First-principles data

Formula & Space group & Case & observed & Theory & Remark & Result \\
\hline
Hf3TaS6Se2 & - & sheet, +3% biaxial strain in its plane & - & PBE+rVV10L & - & E$_{vac}$ − E$_{F}$ 5.1 eV \\
In$_{3}$Cu$_{7}$ & C2, monoclinic & +2% [010] uniaxial strain, lateral dimensions fixed & - & DFT (PBEsol) & - & electronic density of states near the Fermi level (within about 0.2 eV) 0.264 states/eV per atom \\
CrVMgO$_{4}$ & Imma, orthorhombic & - & - & DFT (PBEsol) & - & net magnetic moment μ 0.1 μB per atom \\
Pd$_{3}$Mn & Pm-3m, cubic & using the MnNi$_{3}$ cell parameters & unstrained Pd3Mn (phase not stated): ordered moment 4 μB (for Mn, neutron diffraction) & DFT (PBE) & - & elastic modulus C$_{44}$ 247.9 GPa; maximum local spin moment 3.268 Bohr magnetons \\
MgAgAs-type PtTiGe & - & under biaxial strain of +1.6% in the (001) plane, other dimensions fixed & - & GW (G0W0@PBEsol) & - & calculated minimum direct energy gap 2.068 eV \\
cubic TiLaO$_{3}$ & Pm-3m, cubic & - & volume 12.05 Å³/atom (diffraction) & PET-OMat-S (machine-learned potential) & - & mean atomic volume 12 Å³/atom \\
MnMg$_{4}$O$_{5}$ & R-3m, rhombohedral & +1.6% [0001] uniaxial strain, lateral dimensions fixed & - & rigid-ion Morse (force field) & - & energy difference ΔE with respect to the unstrained lattice 2.230 meV per atom; uniaxial tensile stress (negative in compression) 4.544 GPa \\
WNbS$_{4}$ & P-6m2, hexagonal & - & - & PET-MAD-S 1.6 (machine-learned potential) & doubtful: it includes the strain energy of another functional's geometry & enthalpy of formation -1.1 eV/atom \\
Zn$_{2}$Cd$_{2}$S$_{3}$Se & R3m, rhombohedral & - & - & DFT (r2SCAN) & - & electron effective mass 0.15 mₑ \\
Mo4S3Se3Te2 & P3m1 & - & - & PBE+D3(BJ) & - & enthalpy of formation -0.7 eV/atom \\
TiSiC$_{2}$ & R3m, rhombohedral & - & - & DFT (PBE) & - & mean atomic volume 12 Å³/atom \\
RhVMg$_{3}$O$_{6}$ & R-3c, rhombohedral & - & - & DFT (r2SCAN) & - & maximum local spin moment 1.910 Bohr magnetons \\